Simulation summary

Mg6BiAs3 (Cm)
functional: PET-OMAD-S (machine-learned potential)
average volume per atom: 23 A^3/atom

carborundum (P-6m2), -1.5% biaxial strain in the (0001) plane
functional: rev-vdW-DF2
average volume per atom: 13 A^3/atom
measured: unstrained SiC (24-layer polytype, R3m): volume = 10.37 Å³/atom (diffraction)

LaSnPb2 (P4/mmm)
functional: DFT (PBEsol)
average volume per atom: 28 A^3/atom

Mo (Im-3m), at 10 GPa
functional: DFT (PBEsol)
average volume per atom: 15 A^3/atom
measured: Mo (Im-3m) at ambient pressure: volume = 15.57 Å³/atom (diffraction)

GaBP2 (P3m1), +1.2% biaxial strain in the (0001) plane
functional: SCAN
average volume per atom: 16 A^3/atom

KSnAs (P63mc)
functional: rev-vdW-DF2
average volume per atom: 32 A^3/atom
measured: volume = 31.21 Å³/atom (diffraction)

WTaSi (Ima2)
functional: DFT (PBEsol)
average volume per atom: 15 A^3/atom

beta-F2Pb
functional: DFT (PBEsol)
average volume per atom: 17 A^3/atom
measured: volume = 17.46 Å³/atom (diffraction)